Calculations on cubic rubidium tin bromide RbSnBr3 [No. 221] with GW (G₀W₀@PBE) yield a computed E_g of 1.25 eV. Calculations on SnHgS2 [P4mm] with rSCAN (remark: doubtful: it includes the strain energy of another functional's geometry) yield a formation energy from the elements of -0.10 eV atom⁻¹. Calculations on GdSeS [P4/nmm] with DFT (PBE) yield a maximum spin magnetic moment on a single atom of 6.729 μ_B. With PBE+D3(BJ), we obtain for 1T-SnS2 (uniaxially strained by -3% along [11-20]) a mean lateral strain ε_lat of 0.836 %. Calculations on CdHgZn2S4 [Cm] (-2.4% biaxial strain in the (010) plane) with r2SCAN meta-GGA yield a mean atomic volume of 22.0 A^3/atom. With vdW-DF-C09, we obtain for cubic Ba-Bi compound Ba4Bi3 [No. 220] (fixed Sr4Bi3 cell) (remark: doubtful: the average over energy may be far from the value at the Fermi level itself, and can even change the other way) a density of electronic states g(E) within roughly 0.4 eV on either side of the Fermi level of 0.564 states/eV per atom. Calculations on tetragonal magnesium zinc oxide MgZnO2 [No. 115] (under biaxial strain of -3% in the (001) plane, other dimensions fixed) with DFT (PBEsol) yield a computed E_g of 2.19 eV. Experimentally, MgZnO2 (alloy, P63mc) has a band gap of 4.5 eV (film). Calculations on rhombohedral NaHgAs3O6 [No. 146] with DFT (PBEsol) (remark: doubtful) yield a m_e* of 1.09 m_0. Calculations on trigonal Zn-Al compound ZnAl2 [No. 164] (ε_biax = -3% in the (0001) plane) with r2SCAN meta-GGA (remark: doubtful: the k-mesh, or the interpolation on it, may be too coarse) yield a lowest optical-branch frequency at the BZ center (negative for an imaginary mode) of 95.60 cm⁻¹. Calculations on K2NiF4-type La2CoO4 (ε_biax = +2% in the (110) plane) with DFT (PBE) yield a mean atomic volume of 13.7 A^3/atom. Experiment gives unstrained La2CoO4 (Cmce) a volume of 13.50 Å³/atom (diffraction). Calculations on alpha-Si3N4 [P31c] (+1.6% biaxial strain in the (10-10) plane) with DFT (PBE) yield a c lattice constant of 5.751 Å, a density of 3.050 g/cm3, an average nearest-neighbor distance of 1.750 Å, a smallest first-neighbour distance of nitrogen of 1.743 Å, a first-shell N bond distance (max.) of 1.778 Å and an out-of-plane strain normal to (10-10) of -0.997 %. Experiment gives unstrained Si3N4 (α, P31c) a = 7.759, c = 5.613 Å and a density of 3.2 g/cm³ (300 K). With r2SCAN meta-GGA, we obtain for tetragonal Th-Cu-Sn compound ThCu2Sn2 [No. 129] (ε_biax = -1% in the (001) plane) a density of electronic states g(E) within roughly 0.2 eV on either side of the Fermi level of 0.229 states/eV per atom, an E_strain of 1.394 meV atom⁻¹ and an average in-plane stress (σ_xx + σ_yy)/2 (tensile > 0) of -1.333 GPa. With DFT (PBEsol), we obtain for trigonal SnCd2Se2Te [No. 156] (at 6 GPa) a density of electronic states g(E) within roughly 0.2 eV on either side of the Fermi level of 0.155 states/eV per atom. Calculations on monoclinic cadmium phosphide CdP4 [No. 14] with SevenNet-l3i5 (machine-learned potential) yield a Voigt–Reuss–Hill shear modulus of 16.29 GPa, a Young's modulus (Voigt–Reuss–Hill average) of 44.58 GPa, a Poisson's ratio (Voigt–Reuss–Hill average) of 0.368, a v_L (polycrystal) of 4.577 km s⁻¹, a v_t (polycrystal) of 2.088 km s⁻¹ and a Debye temperature (elastic) of 253.9 K. Calculations on tetragonal hafnium tantalum germanide HfTaGe2 [No. 123] with DFT (PBEsol) yield a Debye temperature (elastic) of 295.3 K. Calculations on zinc-blende HgSe with r2SCAN meta-GGA yield a mean atomic volume of 29.7 A^3/atom. In the lab, it shows a volume of 27.98 Å³/atom (diffraction).